compound; space group; system; method; remark; result; measured
matlockite-type praseodymium oxychloride; -; p-type carriers; r2SCAN + spin-orbit coupling; -; "Seebeck coefficient (1e+18 cm⁻³ doping, 900 K) 876 uV/K; Seebeck coefficient (1e+19 cm⁻³ doping, 900 K) 677 uV/K; Seebeck coefficient (1e+20 cm⁻³ doping, 900 K) 479 uV/K; Seebeck coefficient (1e+21 cm⁻³ doping, 900 K) 280 uV/K"; -
FeO; C2/c; at 300 K; r2SCAN+U; -; "lattice thermal conductivity (κ_l) along [100] 9.8 W/(m·K); κ_L,b 10 W/(m·K); c-axis lattice thermal conductivity 8.3 W/(m·K)"; "FeO (Fm-3m): thermal conductivity = 2.3 W/(m K) (polycrystal, 298 K, laser flash); FeO (wustite, Fm-3m): thermal conductivity = 10 W/(m K) (296 K)"
ordered In0.25Al0.75Sb; P-43m, No. 215; p-type carriers; r2SCAN + spin-orbit coupling; The undoped crystal's own electrons and holes change the coefficient by 10 μV/K or more up to 10¹⁸ per cm³ at 900 K, and the second set's often at heavier doping and lower temperature too. Those values hang on the gap, and on giving electrons and holes the same relaxation time. r2SCAN usually makes a gap too narrow. HSE06 gives these bands a gap of 1.27 eV; "peak τ-scaled power factor σS²/τ at 300 K 5.6 ×10¹⁰ W/(m K² s); peak τ-scaled power factor σS²/τ at 600 K 17 ×10¹⁰ W/(m K² s); peak τ-scaled power factor σS²/τ at 900 K 37 ×10¹⁰ W/(m K² s)"; -
rubidium tetrafluoroferrate(III); P4/mbm, No. 127; -; r2SCAN+U; -; "energy above the convex hull 7 meV atom⁻¹; crystallographic density D_x 3.89 g/cm^3"; -
Li7NbO6; R3; -; r2SCAN; -; "vibrational contribution to the free energy at 50 K 77 meV atom⁻¹; vibrational contribution to the free energy at 100 K 77 meV atom⁻¹; vibrational contribution to the free energy at 200 K 71 meV atom⁻¹; vibrational contribution to the free energy at 298 K 60 meV atom⁻¹; vibrational contribution to the free energy at 600 K -9 meV atom⁻¹; vibrational contribution to the free energy at 1000 K -154 meV atom⁻¹"; -
Dy2GeO5; C2/c; -; HSE06; -; "ion-clamped dielectric constant 3.34; RI 1.83; birefringence magnitude 0.023; normal-incidence reflectivity from ε_∞ 0.086; electronic polarizability α_e 11.7 Å³ per formula unit"; -
CuZn2TeO6; P21/c, No. 14; -; r2SCAN; without LO-TO splitting; highest Γ-point phonon frequency 757 cm^-1; -
MgNi2Sb; Fm-3m, No. 225; -; r2SCAN; -; "ω_p 5.7 eV; root-mean-square Fermi velocity 0.67 ×10⁶ m/s; total density of states at E_F (spin up + spin down) 0.40 per eV per atom; λ_e-ph 0.57; transport EPC parameter 0.65; median phonon energy weighted by α_tr²F(ω)/ω 8.7 meV"; -
Ag2CuVTe4; P-42m; -; r2SCAN+rVV10 and r2SCAN; -; "frequency ω of the strongest infrared-active mode 77 cm^-1; I_IR of the strongest band 45.3 km/mol; total integrated IR intensity 165 km/mol; highest polar LO phonon frequency 277 cm^-1"; -
Y2CuZnAs2O2; P-4m2, No. 115; at 600 K; r2SCAN; "metallic, and in good metals electrons carry most of the heat; the lattice part leaves out scattering by electrons, so may be too high"; "a-axis lattice thermal conductivity of a single 100 nm grain 2.6 W/(m·K); intragranular κ_lat along the b axis (grain size 100 nm) 2.6 W/(m·K); grain-interior phonon thermal conductivity parallel to c at 100 nm grain size 0.47 W/(m·K)"; -
α-cesium chloride; Pm-3m, No. 221; -; r2SCAN+rVV10 and r2SCAN; -; "scattering efficiency of the strongest Raman line 0 ×10⁻⁹ per cm per sr; sum of the scattering efficiencies of all Raman lines 0 ×10⁻⁹ per cm per sr; mean ε_∞ 2.77"; electronic permittivity = 2.6 (table mostly at 300 K)
vanadium antimonate; P21/c, No. 14; -; r2SCAN; -; "vibrational contribution to the free energy at 50 K 75 meV atom⁻¹; vibrational contribution to the free energy at 100 K 74 meV atom⁻¹; vibrational contribution to the free energy at 200 K 68 meV atom⁻¹; vibrational contribution to the free energy at 298 K 55 meV atom⁻¹; vibrational contribution to the free energy at 600 K -18 meV atom⁻¹; vibrational contribution to the free energy at 1000 K -169 meV atom⁻¹"; -